DFT results

With PBEsol, we obtain for Ge5Si7 [Cm] (-0.5% biaxial strain in the (001) plane) a volume of 21 Å³ per atom.

Calculations on ScCu2InO4 [C2/m] (+3% biaxial strain in the (010) plane) with PBEsol+U yield a volume of 14 Å³ per atom.

With PET-MAD-S 1.6 (machine-learned potential), we obtain for Cd3S2Se [C2/m] a volume of 21 Å³ per atom.

With r²SCAN+D4, we obtain for La2O3 [P-3m1] (+2.4% biaxial strain in the (10-10) plane, other dimensions held) a calculated band gap of 4.2 eV. In experiments on unstrained La2O3 (P-3m1), the band gap is 5.4 eV.

Calculations on WMo2ReS8 [Pmm2] (+2.4% uniaxial strain along [010]) with r2SCAN yield a calculated band gap of 0.0 eV.

Calculations on tausonite (SrTiO3) (+1.6% uniaxial strain along [111]) with PBEsol yield an energy relative to the unstrained cell of 2.483 meV/atom and a uniaxial stress, positive in tension of 4.426 GPa.

With PBEsol, we obtain for NiCu3 [Pmm2] a lattice constant a of 2.508 Å, a lattice constant b of 4.104 Å, a lattice constant c of 4.301 Å, a density of 9.350 g/cm³ and a mean distance to the nearest neighbour of 2.477 Å.

With PBEsol, we obtain for TiSiO4 [C2] (+1% biaxial strain in the (010) plane) (remark: doubtful) an electron effective mass of 1.98 electron masses.

With AM05, we obtain for SiO2 [C2/c] (+1.6% biaxial strain in the (010) plane) an energy relative to the unstrained cell of 1.288 meV/atom and a mean in-plane stress, positive in tension of 1.333 GPa.

With AM05, we obtain for PbGePBi [R3m] (on the lattice of PbSnPBi) a density of states within about 0.2 eV of the Fermi level of 0.392 states/eV per atom and a mean Fermi velocity of 6.801 10⁵ m/s.

Calculations on 4H-SiC (+2.4% biaxial strain in the (0001) plane) with non-SCC DFTB (tight binding) (remark: without LO-TO splitting) yield a highest zone-center phonon of 768 cm⁻¹. Experiment gives unstrained SiC (3-layer polytype, F-43m) a highest zone-centre phonon of 795 cm⁻¹ (Raman).

With PBEsol, we obtain for a sheet of CdSn3O4 (remark: doubtful) an electron affinity of 2.7 eV.

Calculations on antiperovskite Co3SnC [Pm-3m] (-1.2% biaxial strain in the (001) plane) with PBEsol yield a density of states within about 0.2 eV of the Fermi level of 0.826 states/eV per atom, a spin polarisation near the Fermi level of -9.48 % and a largest spin moment on one atom of 0.561 μB.

With r2SCAN, we obtain for Ga3B2NP4 [R3m] (+4.5% shear strain between [0001] and [11-20]) an energy relative to the unstrained cell of 6.697 meV/atom and a shear stress of 3.166 GPa.

Calculations on Sb2Se3 [Pnma] (-0.75% uniaxial strain along [010]) with GLLB-SC (remark: doubtful: the k-points may have missed a band edge, or a crossing of bands) yield a calculated band gap of 1.5 eV. Experimentally, unstrained Sb2Se3 (orthorhombic, Pnma) has a band gap of 1.2 eV (0 K, approximate).

With PBE, we obtain for ordered Sn0.5Ge0.5Se0.75Te0.25 [Pm] a calculated band gap of 0.4 eV.

Calculations on Ni3Cu [I4/mmm] (+3% uniaxial strain along [110], other dimensions held) with SevenNet-l3i5 (machine-learned potential) yield an energy relative to the unstrained cell of 9.381 meV/atom and a uniaxial stress, positive in tension of 8.698 GPa.

With PBE, we obtain for wolframite NiWO4 (-3% biaxial strain in the (100) plane, other dimensions held) a largest spin moment on one atom of 1.508 μB. As measured, NiWO4 (P2/c) has an ordered moment of 2.25 μB (for Ni, by neutron diffraction, on a single crystal).

Calculations on ordered Sc0.5Al0.5N [Cm] (+3% uniaxial strain along [001], other dimensions held) with r2SCAN yield a mean distance to the nearest neighbour of 1.953 Å, a shortest distance from Sc to its first shell of neighbours of 2.078 Å and a longest distance from Sc to its first shell of neighbours of 2.173 Å.

With PBE, we obtain for GaAl2P3 [Cc] (+2.4% biaxial strain in the (010) plane) (remark: doubtful) an electron effective mass of 0.35 electron masses.

Calculations on CdZrCSe [P3m1] (+2% uniaxial strain along [0001]) with SevenNet-l3i5 (machine-learned potential) yield an energy relative to the unstrained cell of 1.453 meV/atom and a uniaxial stress, positive in tension of 0.962 GPa.

Calculations on Pb3GeO4 [Cm] (at 3 GPa) with rev-vdW-DF2 yield a volume of 17 Å³ per atom.

With r2SCAN, we obtain for MgCrPBr [Pmm2] (+1.5% shear strain between [010] and [001]) a magnetic moment of 1.0 μB per atom.

With PBE, we obtain for PbZnTe2 [R-3m] a formation energy of -0.3 eV per atom.